Simulation summary

We ran DFT-PBEsol on ordered Cd0.5Hg0.5S0.5Te0.5 (Pmm2) (remark: doubtful) and found that its isotropic shear modulus μ (Hill approximation) is 13.27 GPa, its Hill-averaged Young's modulus is 36.55 GPa and its VRH Poisson's ratio is 0.377.

We ran PET-MAD-S 1.6 (machine-learned potential) on Au2Ag7InSn2 (Amm2) and found that its isotropic shear modulus μ (Hill approximation) is 15.16 GPa, its Hill-averaged Young's modulus is 42.68 GPa, its maximum zone-centre vibrational frequency of the computational cell is 160.1 1/cm, its mixing enthalpy with respect to Amm2 Au2Ag7Sn3 and Amm2 Au2Ag7In3 is 4.773 meV per atom, its VRH Poisson's ratio is 0.407 and its longitudinal acoustic velocity (polycrystalline average) is 3.002 km/s.

We ran GFN1-xTB (tight binding) on wurtzite Si0.5Ge0.5 and found that its isotropic shear modulus μ (Hill approximation) is 38.18 GPa, its Hill-averaged Young's modulus is 98.08 GPa, its C11 is 133.5 GPa, its C12 is 52.33 GPa, its C13 is 39.84 GPa and its C33 is 151.7 GPa.

When Co2PtAl (I4/mmm) is calculated with PET-OMat-S (machine-learned potential), the isotropic shear modulus μ (Hill approximation) is 57.32 GPa, the Hill-averaged Young's modulus is 154.2 GPa, the C11 is 240.7 GPa, the C12 is 183.4 GPa, the C13 is 138.7 GPa and the C33 is 165.7 GPa.

When KLaTi2O6 (Fm-3m) is calculated with PBE+U, the isotropic shear modulus μ (Hill approximation) is 105.7 GPa, the Hill-averaged Young's modulus is 264.0 GPa, the C11 is 318.9 GPa, the C12 is 104.0 GPa, the C44 is 104.5 GPa and the VRH Poisson's ratio is 0.249.

We ran PET-OMat-S+D3(BJ) (machine-learned potential) on Hf2ZrS3Se3 (P3m1) and found that its isotropic shear modulus μ (Hill approximation) is 28.21 GPa, its Hill-averaged Young's modulus is 68.97 GPa, its C11 is 129.2 GPa, its C12 is 30.03 GPa, its C13 is 12.15 GPa and its C33 is 50.23 GPa.

When 3C-SiC is calculated with DFT-PBEsol, the isotropic shear modulus μ (Hill approximation) is 187.2 GPa, the Hill-averaged Young's modulus is 437.9 GPa, the C11 is 389.4 GPa, the C12 is 137.0 GPa, the C44 is 243.8 GPa and the VRH Poisson's ratio is 0.170. Experiment gives it a shear modulus of 186 GPa (β), a Young's modulus of 490 GPa (whiskers, mostly beta), a C11 of 395 GPa, a C12 of 142 GPa (zinc blende (3C, beta), quoted earlier experiment), a C44 of 256 GPa (zinc blende (3C, beta), quoted earlier experiment) and a Poisson's ratio of 0.2 (chemical vapour deposited).

When ordered MgSn0.5Si0.5N2 (Pc) is calculated with SevenNet-0 (machine-learned potential), the isotropic shear modulus μ (Hill approximation) is 72.89 GPa, the Hill-averaged Young's modulus is 186.8 GPa, the maximum zone-centre vibrational frequency of the computational cell is 808.9 1/cm, the VRH Poisson's ratio is 0.281, the longitudinal acoustic velocity (polycrystalline average) is 7.590 km/s and the shear sound speed (polycrystalline) is 4.188 km/s.

We ran PET-OMAD-S (machine-learned potential) on In5AlAs2Sb4 (Pm) and found that its isotropic shear modulus μ (Hill approximation) is 22.02 GPa, its Hill-averaged Young's modulus is 56.96 GPa, its VRH Poisson's ratio is 0.293, its HV (empirical estimate) is 3.325 GPa, its longitudinal acoustic velocity (polycrystalline average) is 3.716 km/s and its shear sound speed (polycrystalline) is 2.010 km/s.

When IrNi3Ge2Si2 (Pm) is calculated with MACE-MPA-0 (machine-learned potential), the isotropic shear modulus μ (Hill approximation) is 69.68 GPa, the Hill-averaged Young's modulus is 181.5 GPa and the VRH Poisson's ratio is 0.302.

We ran PET-OMat-S (machine-learned potential) on PdAuSn8 (C222) and found that its isotropic shear modulus μ (Hill approximation) is 15.65 GPa and its Hill-averaged Young's modulus is 42.51 GPa.

When ordered Sn0.5Ge0.5SSe (Pm) is calculated with PBE+D3(BJ), the isotropic shear modulus μ (Hill approximation) is 22.02 GPa, the Hill-averaged Young's modulus is 55.26 GPa and the VRH Poisson's ratio is 0.255.

When ZnO (F-43m) is calculated with WC, the isotropic shear modulus μ (Hill approximation) is 37.66 GPa, the Hill-averaged Young's modulus is 104.3 GPa, the C11 is 174.2 GPa, the C12 is 139.7 GPa, the C44 is 63.12 GPa and the VRH Poisson's ratio is 0.385. Experiment gives ZnO (P63mc) a Young's modulus of 129 GPa (approximate, value used for microwire). Experiment gives ZnO (wurtzite, P63mc) a Poisson's ratio of 0.35 (single crystal, average computed from measured stiffnesses). Experiment gives ZnO (zincite, P63mc) a shear modulus of 44.2 GPa (polycrystal, 298 K, 99% dense, ultrasonic interferometry).

We ran MACE-MPA-0 (machine-learned potential) on La2NiS4 (I4/mmm) and found that its isotropic shear modulus μ (Hill approximation) is 22.56 GPa, its Hill-averaged Young's modulus is 61.69 GPa, its C11 is 113.8 GPa, its C12 is 72.41 GPa, its C13 is 44.01 GPa and its C33 is 147.8 GPa.

We ran DFT-PBEsol on Ga6P5N (Cm) and found that its isotropic shear modulus μ (Hill approximation) is 53.45 GPa, its Hill-averaged Young's modulus is 132.5 GPa, its maximum zone-centre vibrational frequency of the computational cell is 627.1 1/cm and its mixing enthalpy with respect to R-3m GaP and R-3m GaN is 19.90 meV per atom.

We ran MACE-MPA-0 (machine-learned potential) on ScVMnCo (P4mm) and found that its isotropic shear modulus μ (Hill approximation) is 49.87 GPa, its Hill-averaged Young's modulus is 132.9 GPa, its C11 is 240.5 GPa, its C12 is 69.22 GPa, its C13 is 99.06 GPa and its C33 is 176.8 GPa.

When TiVSi4 (F222) is calculated with SevenNet-0 (machine-learned potential), the isotropic shear modulus μ (Hill approximation) is 59.11 GPa, the Hill-averaged Young's modulus is 158.6 GPa, the VRH Poisson's ratio is 0.342, the longitudinal acoustic velocity (polycrystalline average) is 7.537 km/s, the shear sound speed (polycrystalline) is 3.694 km/s and the Debye temperature (elastic) is 518.8 K.

We ran MACE-MPA-0 (machine-learned potential) on SrZn2AsSb (P3m1) and found that its isotropic shear modulus μ (Hill approximation) is 18.37 GPa, its Hill-averaged Young's modulus is 48.83 GPa, its C11 is 83.53 GPa, its C12 is 30.80 GPa, its C13 is 31.21 GPa and its C33 is 74.53 GPa.

We ran PBE+D3 on InGaS3 (R3c) and found that its isotropic shear modulus μ (Hill approximation) is 17.70 GPa, its Hill-averaged Young's modulus is 49.27 GPa, its C11 is 126.0 GPa, its C12 is 79.06 GPa, its C13 is 43.17 GPa and its C33 is 112.3 GPa.

We ran MACE-MPA-0 (machine-learned potential) on CoAuGeSi (Pmn2_1) and found that its isotropic shear modulus μ (Hill approximation) is 29.68 GPa and its Hill-averaged Young's modulus is 82.32 GPa.

When ordered Cd0.25Hg0.25Zn0.5S (P3m1) is calculated with PET-OMAD-S (machine-learned potential), the isotropic shear modulus μ (Hill approximation) is 22.68 GPa, the Hill-averaged Young's modulus is 60.99 GPa, the C11 is 92.03 GPa, the C12 is 50.40 GPa, the C13 is 46.12 GPa and the C33 is 122.7 GPa.

When ordered Mg0.25Cd0.25Zn0.5Se0.75S0.25 (Cm) is calculated with PET-OMat-S (machine-learned potential), the isotropic shear modulus μ (Hill approximation) is 21.02 GPa, the Hill-averaged Young's modulus is 55.53 GPa, the maximum zone-centre vibrational frequency of the computational cell is 321.6 1/cm and the mixing enthalpy with respect to Cm MgCdZn2Se4 and Cm MgCdZn2S4 is -6.118 meV per atom.

We ran SevenNet-0 (machine-learned potential) on LiAgS (I4/mmm) and found that its isotropic shear modulus μ (Hill approximation) is 7.25 GPa, its Hill-averaged Young's modulus is 20.18 GPa, its C11 is 45.86 GPa, its C12 is 40.58 GPa, its C13 is 16.76 GPa and its C33 is 44.20 GPa.

When Sc2InAl3N6 (P31m) is calculated with PET-OMat-S (machine-learned potential), the isotropic shear modulus μ (Hill approximation) is 68.97 GPa, the Hill-averaged Young's modulus is 179.8 GPa, the maximum zone-centre vibrational frequency of the computational cell is 683.7 1/cm, the mixing enthalpy with respect to P3m1 InAlN2 and P3m1 ScAlN2 is 3.638 meV per atom, the VRH Poisson's ratio is 0.303 and the longitudinal acoustic velocity (polycrystalline average) is 7.823 km/s.

We ran DFT-PBE on GaAlSb2 (P-4m2) and found that its isotropic shear modulus μ (Hill approximation) is 29.29 GPa, its Hill-averaged Young's modulus is 73.09 GPa, its C11 is 92.36 GPa, its C12 is 18.36 GPa, its C13 is 34.23 GPa and its C33 is 76.04 GPa.

We ran PET-OMAD-S (machine-learned potential) on HfTaN2 (P-6m2) and found that its isotropic shear modulus μ (Hill approximation) is 149.6 GPa, its Hill-averaged Young's modulus is 380.0 GPa, its C11 is 494.1 GPa, its C12 is 169.0 GPa, its C13 is 171.0 GPa and its C33 is 473.5 GPa.

When ordered K0.5Rb1.5NiO2 (Amm2) is calculated with DFT-PBE, the isotropic shear modulus μ (Hill approximation) is 12.01 GPa, the Hill-averaged Young's modulus is 30.99 GPa, the maximum zone-centre vibrational frequency of the computational cell is 810.3 1/cm, the highest spin magnetic moment among all atomic sites is 1.181 μB, the mixing enthalpy with respect to I4/mmm Rb2NiO2 and I4/mmm K2NiO2 is 5.117 meV per atom and the VRH Poisson's ratio is 0.290.

We ran MACE-MPA-0 (machine-learned potential) on Li2NbBiO6 (R3) and found that its isotropic shear modulus μ (Hill approximation) is 29.24 GPa, its Hill-averaged Young's modulus is 77.63 GPa, its maximum zone-centre vibrational frequency of the computational cell is 675.0 1/cm, its VRH Poisson's ratio is 0.328, its longitudinal acoustic velocity (polycrystalline average) is 4.555 km/s and its shear sound speed (polycrystalline) is 2.307 km/s.

When Bi5SbSe3Te3 (P3m1) is calculated with GFN1-xTB (tight binding), the isotropic shear modulus μ (Hill approximation) is 14.07 GPa, the Hill-averaged Young's modulus is 39.35 GPa, the C11 is 85.37 GPa, the C12 is 54.44 GPa, the C13 is 56.12 GPa and the C33 is 77.88 GPa.

We ran DFT-PBEsol on AlRhTa2O8 (Imm2) and found that its isotropic shear modulus μ (Hill approximation) is 104.7 GPa, its Hill-averaged Young's modulus is 274.0 GPa, its maximum zone-centre vibrational frequency of the computational cell is 845.5 1/cm, its mixing enthalpy with respect to I41md RhTaO4 and I41md AlTaO4 is 8.271 meV per atom, its VRH Poisson's ratio is 0.308 and its longitudinal acoustic velocity (polycrystalline average) is 6.862 km/s.

We ran DFT-PBE on ordered Cd0.5Zn0.5S0.5Se0.5 (Pmm2) and found that its isotropic shear modulus μ (Hill approximation) is 21.61 GPa, its Hill-averaged Young's modulus is 57.35 GPa, its VRH Poisson's ratio is 0.327, its longitudinal acoustic velocity (polycrystalline average) is 4.164 km/s, its shear sound speed (polycrystalline) is 2.111 km/s and its Debye temperature (elastic) is 241.8 K.

We ran DFT-PBEsol on ordered Sc0.8In0.2N (I4/mmm) and found that its isotropic shear modulus μ (Hill approximation) is 143.6 GPa, its Hill-averaged Young's modulus is 349.3 GPa, its C11 is 416.0 GPa, its C12 is 89.68 GPa, its C13 is 116.5 GPa and its C33 is 366.8 GPa.